Simulation summary

- YIn2N3 in P-3m1, No. 164: DFT (PBE) (remark: without LO-TO splitting) highest zone-center phonon frequency 546 cm-1
- Ni3Cu3Sn2 in Pm, No. 6: MACE-MPA-0 (machine-learned potential) (remark: without LO-TO splitting) highest zone-center phonon frequency 218 cm-1
- PdCuAl2 in P-3m1, No. 164: EAM (force field) (remark: without LO-TO splitting) highest zone-center phonon frequency 258 cm-1
- VWN2 in P-3m1, No. 164: DFT (LDA) (remark: without LO-TO splitting) highest zone-center phonon frequency 657 cm-1
- aluminum antimonide (AlSb), P = 4.5 GPa: DFT (PBEsol) (remark: without LO-TO splitting) highest zone-center phonon frequency 338 cm-1; vs experiment: AlSb (F-43m) at ambient pressure: highest zone-centre phonon = 319 cm⁻¹ (infrared reststrahlen reflectivity)
- Ti2CuNiAl8 in P4/mmm: EAM (force field) (remark: without LO-TO splitting) highest zone-center phonon frequency 333 cm-1
- GaAlPAs in Pmm2, No. 25, uniaxially strained by -0.8% along [010]: DFT (PBEsol) (remark: without LO-TO splitting) highest zone-center phonon frequency 425 cm-1
- Co2SeS in P-6m2: PET-OMat-S (machine-learned potential) (remark: without LO-TO splitting) highest zone-center phonon frequency 234 cm-1
- CSi3 in R3m, No. 160: DFT (PBEsol) (remark: without LO-TO splitting) highest zone-center phonon frequency 706 cm-1
- Cu2InAlO4 in P-3m1, No. 164, uniaxially strained by +3.6% along [1-100]: DFT (PBE) (remark: without LO-TO splitting) highest zone-center phonon frequency 714 cm-1
- SnS, sheet, +3% biaxial strain in its plane: DFT (PBE) (remark: without LO-TO splitting) highest zone-center phonon frequency 297 cm-1
- CuPt-ordered In0.5Ga0.5P in R3m, No. 160, P = 1.5 GPa: MACE-MPA-0 (machine-learned potential) (remark: without LO-TO splitting) highest zone-center phonon frequency 350 cm-1; vs experiment: In0.5Ga0.5P (alloy, F-43m) at ambient pressure: highest zone-centre phonon = 372 cm⁻¹ (infrared transmission)